1. ScMgSn (space group P4/nmm): r²SCAN volume per atom 23.0 Å³ per atom
2. C5H8N2 (space group P21/c): r2SCAN+rVV10 volume per atom 8.6 Å³ per atom [observed: volume 9.14 Å³/atom (200 K, diffraction)]
3. Sc5ZrAl4 (space group P4/mmm, no. 123): r²SCAN volume per atom 20.1 Å³ per atom
4. K2CdBr2F2 (space group I4/mmm, no. 139): r2SCAN+rVV10 volume per atom 23.1 Å³ per atom
5. Rh6CuAl5 (space group Cmmm, no. 65): r²SCAN volume per atom 13.1 Å³ per atom
6. C19H16ClRh (space group C2, no. 5): r2SCAN+rVV10 volume per atom 10.0 Å³ per atom
7. Li2AuVO2 (space group P-3m1, no. 164): r²SCAN volume per atom 11.0 Å³ per atom
8. LaHfPt (space group P4/nmm, no. 129): r²SCAN volume per atom 25.4 Å³ per atom
9. Ba6IrAgAu2 (space group R3, no. 146): r²SCAN volume per atom 42.7 Å³ per atom
10. GaGeSb (space group P-3m1, no. 164): r2SCAN+rVV10 volume per atom 26.6 Å³ per atom
11. SrYIn4O8 (space group R3m): r²SCAN volume per atom 15.1 Å³ per atom
12. N2TeSe2 (space group C2/m, no. 12): r2SCAN+rVV10 volume per atom 25.8 Å³ per atom
13. Pt5As2 (space group C2/c, no. 15): r²SCAN volume per atom 16.5 Å³ per atom
14. Y3Cu7Al2 (space group R-3m, no. 166): r²SCAN volume per atom 16.2 Å³ per atom
15. C15 PrNi2: r²SCAN volume per atom 16.2 Å³ per atom [observed: volume 16.01 Å³/atom (diffraction)]
16. ZrTi2 (space group Cmcm, no. 63): r²SCAN volume per atom 19.4 Å³ per atom
17. TaCrMn4 (space group F-43m): r²SCAN volume per atom 13.7 Å³ per atom
18. Sr2OsO6 (space group P2_1/c, no. 14): r²SCAN volume per atom 15.2 Å³ per atom
19. AcReH9 (space group P6_3/mmc, no. 194): r²SCAN volume per atom 9.1 Å³ per atom
20. Cs2HgBr4 (cesium tetrabromomercurate(II)) (space group Pnma, no. 62): r2SCAN+rVV10 volume per atom 39.2 Å³ per atom [observed: volume 40.19 Å³/atom (diffraction)]
21. La2PdZn3Ge4 (space group P-4m2, no. 115): r²SCAN volume per atom 19.6 Å³ per atom
22. CrTiO3 (space group P1, no. 1): r2SCAN+U volume per atom 10.2 Å³ per atom
23. Cs2GdHoSe4 (space group P-3m1): r2SCAN+rVV10 volume per atom 32.0 Å³ per atom
24. Co6Pt12Cu (space group R-3): r²SCAN volume per atom 14.0 Å³ per atom